Simulation summary

(100) InAuPd₄ surface (C2/m), 12.6 Å thick layer by r²SCAN → DOS near EF (about ±0.2 eV) 0.454 states/eV per atom
Pt4Sn (C2/c), neutral Sn vacancy, 30-atom cell by r²SCAN → mean outward NN displacement Δr around the defect -0.059 Å, maximum change in position of a host atom 0.099 Å
Ti4InSiC2 (P-6m2), (11-20) surface, 6.1 Å film by r2SCAN+SOC → DOS near EF (about ±0.2 eV) 0.620 states/eV per atom
Zn₄RbP₃ (R-3m), tellurium on the phosphorus site (4-fold site), substitution level 1/12 by HSE → computed largest gap near EF 0.873 eV, computed energy separation between the highest filled and lowest empty states 0.000 eV
V₂KBr₃Cl₃ (Cm) by SevenNet-0 (machine-learned potential) → compression modulus 15 GPa
FeK₃O₂ (P4₁2₁2) by DFT-LDA → largest local magnetic moment (spin contribution) 2.870 μ_B
(100) Cu₄Co₃ surface (I4mm), 6.2 Å thick layer by GGA-PBEsol → DOS near EF (about ±0.2 eV) 0.842 states/eV per atom, spin polarisation near the Fermi level -56.70 %, largest local magnetic moment (spin contribution) 1.831 μ_B
(101) copper aluminium diselenide surface (P4₂/m), 8.3 Å thick layer by r²SCAN → average nearest-neighbor distance 2.278 Å, slab thickness between the outermost nuclei 7.329 Å, shortest interatomic contact 2.239 Å
Sc₄AsTe₄ (C2/m) by r²SCAN → unit-cell edge length a 13.59 Å, lattice parameter b 4.058 Å, unit cell dimension c 10.04 Å, calculated density 5.314 g/cc, average nearest-neighbor distance 2.820 Å, lattice parameter β (conventional cell) 120.2 deg
Hf4Ir4Co4Zn3In (P-43m) by GGA-PBEsol (remark: doubtful) → energy of mixing ΔE_mix (reference states: HfIrCoIn and HfIrCoZn, both in space group F-43m) 9.898 meV per atom
ordered In₁.₅Ga₁.₅BAs₄ (Pm), zinc on the indium site (site 1 of 3), substitution level 1/6 by r²SCAN → unit-cell edge length a 6.949 Å, lattice parameter b 3.874 Å, unit cell dimension c 13.13 Å, average bond length at the dopant site (4 nearest neighbors) 2.473 Å, lattice volume change on a per-atom basis -1.927 %
MnCs₂Se₂ (Ibam), neutral interstitial fluorine, supercell of 30 atoms by HSEsol (remark: not the ground state) → computed largest gap near EF 1.863 eV, computed energy separation between the highest filled and lowest empty states 0.672 eV, net magnetic moment of the simulation cell (spin only) 29 μ_B, largest local magnetic moment (spin contribution) 4.526 μ_B
TiNi9Zn2 (P4/mmm), neutral Ni vacancy (site 2 of 4), 48-atom cell by r²SCAN → DOS near EF (about ±0.4 eV) 0.750 states/eV per atom, spin polarisation near the Fermi level -53.26 %, net magnetic moment of the simulation cell (spin only) 11.1 μ_B, largest local magnetic moment (spin contribution) 0.622 μ_B
CoFeTe₄ (P2/m) by HSE → net spin moment 0.3 Bohr magnetons per atom
(11-20) LuLiTe₂ surface (P-3m1), 4.2 Å thick layer by r2SCAN+D3(BJ)-ATM → computed direct gap Eg,dir 2.129 eV
Al₂NiCoIr₂Hf₂ (P-4m2), platinum on the iridium site (site 1 of 2), substitution level 1/8 by GGA-PBEsol (remark: doubtful) → net magnetic moment of the simulation cell (spin only) 4.519 μ_B
Ta₇GeCo₄ (Imma), well-separated dopants by r²SCAN → defect–defect interaction energy (negative if attractive) 0.001 eV
Pt₂Y₇Se₂ (Imm2) by MACE-MPA-0 (machine-learned potential) → ΔEf -1.2 eV atom⁻¹
(100) Ti₆CN₂O₃ surface (C2/m), 19.1 Å thick layer by r²SCAN → WF 2.2 eV
bixbyite indium sesquioxide, beryllium on the indium site (site 2 of 2), substitution level 1/16 by HSE (remark: doubtful) → computed largest gap near EF 1.774 eV; vs experiment: undoped In2O3 (cubic bixbyite, Ia-3): band gap = 2.9 eV
HfZr3Ti2Ni2 (I4mm) by PET-OMat-S (machine-learned potential) → S-wave velocity of the polycrystalline material 2.221 km s⁻¹, elastic Debye temperature θD 283.3 K
HCuTlSeO₅ (P2₁/m) by rVV10 (remark: not the ground state) → unit-cell edge length a 4.597 Å, lattice parameter b 5.979 Å, unit cell dimension c 9.100 Å
(101) Ir₂FeTi₃ surface (P4/mmm), 14.0 Å thick layer by r2SCAN+rVV10 → WF 3.8 eV
BiCu₂Sc₂ (P4/mbm) by vdW-DF-cx → DOS near EF (about ±0.4 eV) 0.584 states/eV per atom
BaCaC2O6 (P21/m), (010) surface, 7.8 Å film by HSE → computed direct gap Eg,dir 5.435 eV
(001) Au₂PdHf surface (Pmmn), 10.0 Å thick layer by MS0 → computed Eg 0.0 eV
Fe2ZnAl (I-4m2), (100) surface, 5.4 Å film by HSE (remark: doubtful: it includes the strain energy of another functional's geometry) → surface energy 1.6 J/m2
(001) gamma-TaNO surface, 12.8 Å thick layer by optB88-vdW → VBM depth below vacuum 6.2 eV
Pd3AgCu2 (P-3m1), (10-10) surface, 9.4 Å film by DFT-LDA → WF 5.1 eV
dichromium boride (I4/mcm), bromine on the boron site, substitution level 1/8 by r2SCAN+SOC → substitution energy E_sub 6.3 eV
A15 Nb3Ge (Pm-3n), Ti substituting for Ge, 1 in 8 by MS-PBEl (remark: doubtful: it includes the strain energy of another functional's geometry) → substitution energy E_sub 0.8 eV
(100) Ni₈Nb surface (I4/mmm), 11.2 Å thick layer by HSE (remark: doubtful) → WF 4.4 eV